Within BEEF-vdW, Cd3 Mg1 S3 Se1 [Pmmm] (+1.5% isotropic strain within the (100) plane) is found to have a volume of 21.7 Å³/atom.
Li2SnF6 [R3] was studied in PBEsol, where its volume equals 12.0 Å³/atom.
Within LDA, Ag1 Ni4 Se8 [F-43m] is found to have a volume of 19.2 Å³/atom.
Al12 Cu1 Ru1 [R-3] was studied in PBEsol, where its volume equals 15.2 Å³/atom.
Within HSE06+D3, silver cyanide [R3m] (+0.5% isotropic strain within the (11-20) plane) is found to have a volume of 20.2 Å³/atom.
hcp Fe [P63/mmc] was studied in PBEsol, where its volume equals 9.8 Å³/atom. As measured, Fe (Im-3m) has a volume of 11.84 Å³/atom (diffraction).
Within EAM (force field), Fe3 Ta1 [Fm-3m] is found to have a volume of 12.1 Å³/atom.
Mo3 Pd1 [Pm-3n] was studied in PBEsol, where its volume equals 15.1 Å³/atom.
H2 La2 S1 Te1 [P-3m1] ([1-100] axis strained uniaxially by +1%) was studied in PET-MAD-S 1.6+D3(BJ) (machine-learned potential), where its volume equals 20.3 Å³/atom.
Within PBEsol, Al3 As1 P2 [P3m1] is found to have a volume of 21.3 Å³/atom.
Cu1 Fe6 Ni7 [P4/mmm] (1.5 GPa) was studied in PBEsol, where its volume equals 10.7 Å³/atom.
Mg1 Pb2 Se4 Zn1 [Pm] was studied in PBEsol, where its volume equals 29.8 Å³/atom.
Within EAM (force field), Au2 Pd1 [C2/m] is found to have a volume of 16.2 Å³/atom.
Within r²SCAN+rVV10, Pb2 Se3 [R-3c] (-1% isotropic strain within the (0001) plane) is found to have a volume of 30.2 Å³/atom.
Ni1 P1 Sb1 Zr2 [P63/mmc] (+1.2% isotropic strain within the (0001) plane) was studied in r²SCAN, where its volume equals 18.6 Å³/atom.
Within r²SCAN+rVV10, Br6 Cd1 Ni2 [P-31m] is found to have a volume of 25.3 Å³/atom.